Computed values

At the r2SCAN level, NbCo in Pmma shows a mass density of 9.060 g/cc, a mean NN distance of 2.587 angstrom, a cell parameter a of 4.349 angstrom, a unit cell dimension b of 2.729 angstrom, a c-axis length of 4.690 angstrom and a ⟨d⟩ from the Nb site to its 12 NNs of 2.725 angstrom.

According to Stillinger-Weber (force field), CdHg2TeSSe in P2_1 (remark: without LO-TO splitting) has a top zone-centre optical mode of 342 1/cm.

According to PBEsol+DMFT, MnGe (manganese monogermanide) in P6/mmm (on the lattice of MnSn) has a calculated band-gap energy of 0.00 eV. In experiments on unstrained MnGe (P213), the band gap is 0 eV (a metal, no gap).

At the SevenNet-l3i5 (machine-learned potential) level, Ba4SbTe2I in I4/mmm (remark: without LO-TO splitting) shows a top zone-centre optical mode of 100 1/cm.